Benchmark for CsAgPSe3 (P21/c)

Band gap: expt.: 2.55 eV (powder, 295 K, diffuse reflectance) | calculated: r2SCAN+rVV10 1.81 eV; HSE06 2.41 eV; DD-r2SCANH with spin-orbit coupling 2.95 eV
Highest zone-center phonon (calculated without LO-TO splitting): expt.: 452 cm⁻¹ (powder, far-infrared absorption in a CsI pellet) | calculated: r2SCAN+rVV10 457 cm⁻¹